Volume: calculated and measured

C10H6BrN3S (P-1). Calculations give 11.66 Å³/atom with r²SCAN+rVV10. In the lab it is 12.44 Å³/atom (293 K, diffraction).

α-LaB3O6. Calculations give 10.57 Å³/atom with HSE06 hybrid DFT, 10.83 Å³/atom with DFT (PBE), 10.56 Å³/atom with r2SCAN meta-GGA, 10.83 Å³/atom with PET-OMAD-S (machine-learned potential), 10.44 Å³/atom with r²SCAN+rVV10, 10.42 Å³/atom with DFT (PBEsol) and 10.51 Å³/atom with r²SCANh. In the lab it is 10.60 Å³/atom (diffraction) and 10.53 Å³/atom (diffraction).

PrFeO3 (Pnma). Calculations give 12.09 Å³/atom with r²SCAN+U, 12.33 Å³/atom with PBE+U and 12 Å³/atom with HSE06 hybrid DFT. Experiment gives 11.90 Å³/atom (diffraction).

thortveitite-type Mg2As2O7 (C2/m). Calculations give 11.72 Å³/atom with r²SCANh, 12.08 Å³/atom with MACE-MPA-0+D3(BJ) (machine-learned potential), 12.29 Å³/atom with DFT (PBE), 11.81 Å³/atom with r²SCAN+U, 11.81 Å³/atom with r2SCAN meta-GGA, 11.83 Å³/atom with HSE06 hybrid DFT, 11.96 Å³/atom with LAK and 12.02 Å³/atom with PET-OMat-S+D3(BJ) (machine-learned potential). In the lab it is 11.77 Å³/atom (diffraction).